DFT results

Task: estimate the GGA-PBEsol result for orthorhombic CoCu3 (Cmmm) (lattice parameters set to CoPt3 values).
Answer: mean distance to the nearest neighbour 2.702 Å and mean distance from the Cu site to its 12 nearest neighbours 2.712 Å

Q: What does PET-MAD-S 1.6 (machine-learned potential) give for orthorhombic MgPbTe4Zn2 (Amm2)?
A: The lowest optical phonon at the zone centre (negative if imaginary) is 26.54 cm⁻¹.

Q: What does GLLB-SC give for monoclinic AgCNO (P21/m) (1.5 GPa)?
A: The electron effective mass is 1.47 m_e.

Q: What does HISS give for tetragonal AsMn2PPt10 (I4/mmm) (spin polarisation off)?
A: The calculated band gap is 0.0 eV.

Q: What does optPBE-vdW give for beta-InSe (+2% [0001] uniaxial strain) (remark: without LO-TO splitting)?
A: The highest zone-center phonon is 213 cm-1.
Measurements on unstrained InSe (P63/mmc) find a highest zone-centre phonon of 227 cm⁻¹ (micro-Raman at room temperature).

Q: What does GGA-PBEsol give for UCo5Si3 (P4/mmm)?
A: The elastic constant C33 is 282.8 GPa, the elastic constant C44 is 127.3 GPa, the Poisson's ratio (Hill average) is 0.301, the longitudinal speed of sound in a polycrystal is 5.528 km/s, the transverse speed of sound in a polycrystal is 2.951 km/s and the elastic Debye temperature is 423.9 K.

Task: estimate the r²SCAN result for Ag9Cu (P4/m).
Answer: volume 17 Å³/atom

Task: estimate the MACE-MPA-0 (machine-learned potential) result for trigonal Ge4Ni6Pd (P3m1).
Answer: lowest optical phonon at the zone centre (negative if imaginary) 40.06 cm⁻¹